Calculated properties

According to r2SCAN+D3(BJ), trigonal S3TeW2 (P3m1) has a cell volume per atom of 19.6 A^3/atom.
According to AM05, cubic BaNiO6RhSr (F-43m) (remark: doubtful: the run may have ended in a false, metastable or unconverged electronic or spin state) has a cell volume per atom of 11.9 A^3/atom.
According to r²SCAN, orthorhombic AgAl7 (Cmmm) has a cell volume per atom of 16.2 A^3/atom.
At the HISS level, orthorhombic CuPtZn2 (Cmmm) shows a cell volume per atom of 13.7 A^3/atom.
According to GGA-PBEsol, orthorhombic AsGa3PSb (C222) has a cell volume per atom of 23.6 A^3/atom.
According to DFT-LDA, rhombohedral HfSe2 (R-3m) (-3% biaxial strain in the (0001) plane) has a cell volume per atom of 23.1 A^3/atom.
At the vdW-DF-cx level, trigonal Cd2F6Sr (P-31m) shows a cell volume per atom of 16.2 A^3/atom.
According to GGA-PBEsol, zinc-blende CdTe (F-43m) (at 2 GPa) has a cell volume per atom of 32.8 A^3/atom. Experiment gives CdTe (F-43m) at ambient pressure a volume of 34.01 Å³/atom (diffraction).